First-principles data

| Formula | Space group | Case | experimental value | Method | Remark | Result |
|---|---|---|---|---|---|---|
| trigonal Ga₂AlSb₃ | P3m1 | - | - | MACE-MPA-0 (machine-learned potential) | - | volume per atom 30 Å^3/atom |
| trigonal GaAl₃As₂Sb₂ | P3m1 | - | - | PET-OMat-S (machine-learned potential) | - | C44 26.06 GPa; Hill-averaged Poisson ratio 0.256; estimated Vickers hardness (empirical correlation) 4.688 GPa; polycrystalline longitudinal sound velocity 4.750 km s⁻¹; transverse sound velocity vt of the polycrystalline aggregate 2.720 km s⁻¹; θD^el 300.2 K |
| monoclinic BaHBrCl | Pm | at 1 GPa | - | HISS+SOC | - | volume per atom 26 Å^3/atom |
| rhombohedral Cd₂Zn₂S₃Te | R3m | -1% biaxial strain in the (0001) plane | - | r2SCAN+D4 | - | elastic strain energy 1.602 meV per atom; mean biaxial stress (tension positive) -1.071 GPa |
| β-manganese monoboride | - | +2% biaxial strain in the (100) plane | unstrained MnB (Pnma): saturation moment per atom 0.9182 μB (powder, magnetometry) | DFT-r2SCAN | - | net magnetization 1.0 μB per atom |
| tetragonal Ru₅NiAl₆ | P4/mmm | - | - | DFT-PBEsol | - | resistivity ρ at 300 K 11 uOhm cm |
| CuInSnTe4 | I-4 | - | - | vdW-DF-cx | doubtful: it includes the strain energy of another functional's geometry | heat of formation -0.1 eV/atom |
| trigonal KTlS | P3m1 | - | - | PBEsol+D3(BJ) | - | calculated VBM–CBM gap 1.7 eV |